Calculated properties

Formula; Space group; System; Method; Result; expt.
C14H6Mn2O6; P-1, no. 2; -; r2SCAN+D3(BJ); volume 11.6 Å³/atom; volume 12.14 Å³/atom (150 K, diffraction)
Ni1 Os2 Pd1 Sn4 Ta4; I-4, no. 82; +3% biaxial strain in the (001) plane; r2SCAN+rVV10; theoretical band gap 0.53 eV; -